DFT results

compound & space group & case & method & remark & result & lab value \\
\hline
ZrNbMoRu & F-43m & - & DFT (LDA) & - & density of states within about 0.2 eV of the Fermi level 0.755 states/eV per atom; mean Fermi velocity 4.204 10⁵ m/s & - \\
NiCu2Ag & P2/m & - & DFT-PBEsol & - & net moment 0.0 μB/atom & - \\
TaTiMo10 & P-1 & - & DFT (r2SCAN) & - & density 10.41 g/cm³; mean distance to the nearest neighbour 2.714 Å; lattice constant a 5.244 Å; lattice constant b 5.246 Å; lattice constant c 7.055 Å; mean distance from Ti to its 8 nearest neighbours 2.747 Å & - \\
B31 NiSi & - & +2% biaxial strain parallel to (100) & HSE03 & - & lowest optical phonon at the zone centre (negative if imaginary) 147.9 cm⁻¹ & - \\
TiWCoCu & Pmmm & under uniaxial strain of +1% in the [001] direction & optB88-vdW & - & density of states within about 0.2 eV of the Fermi level 0.921 states/eV per atom; mean Fermi velocity 3.687 10⁵ m/s & - \\
VMn2Al & I4/mmm & - & DFT-PBEsol & doubtful & net moment 0.5 μB/atom & VMn2Al (L2_1, Fm-3m): saturation moment per atom 0.455 μB \\
Sn3Si5GeC3 & Cm & - & vdW-DF2 & - & volume 20 Å³/atom & - \\
Ti3TaNb2W3Al3 & Imm2 & - & DFT (r2SCAN) & doubtful: differences from other cells or methods may come from unequal k-meshes, smearings or other settings & highest zone-centre vibration of the computed cell 345.3 cm⁻¹ & - \\
ScIr2Pb & Fm-3m & - & SevenNet-l3i5 (machine-learned potential) & doubtful: the cell is unstable against strain in DFT & elastic constant C11 138.8 GPa; elastic constant C12 167.1 GPa; elastic constant C44 44.46 GPa & - \\
AuPbSb & F-43m & - & DFT (r2SCAN) & - & density of states within about 0.2 eV of the Fermi level 0.254 states/eV per atom; mean Fermi velocity 6.922 10⁵ m/s & - \\
ZrSe2I2 & C2/m & - & r²SCAN+D3(BJ) & - & shortest distance from Zr to its first shell of neighbours 2.735 Å; longest distance from Zr to its first shell of neighbours 3.057 Å & - \\
BaAgSn & P-6m2 & - & DFT-PBEsol & - & resistivity times mean free path, ρλ (mean over directions) 24.26 10⁻¹⁶ Ω m²; resistivity times mean free path, ρλ (in the basal plane) 43.84 10⁻¹⁶ Ω m²; resistivity times mean free path, ρλ (along c) 12.82 10⁻¹⁶ Ω m²; Poisson's ratio (Hill average) 0.275; longitudinal speed of sound in a polycrystal 3.049 km/s; transverse speed of sound in a polycrystal 1.698 km/s & - \\
PdPtAgGa & I4/mmm & +2% biaxial strain parallel to (001) & hybrid DFT (HSE06) & - & calculated band gap 0.0 eV & - \\
Cs2AgAuTe2 & P-6m2 & - & DFT (r2SCAN) & - & lowest optical phonon at the zone centre (negative if imaginary) 30.83 cm⁻¹ & - \\
Zn4S2SeTe & Cm & - & PET-OMAD-S (machine-learned potential) & - & volume 22 Å³/atom & - \\
hexagonal Ga2S3 & - & +1% biaxial strain parallel to (0001) & DFT (r2SCAN) & - & volume 22 Å³/atom & unstrained Ga2S3 (Cc): volume 21.34 Å³/atom (294 K, diffraction) \\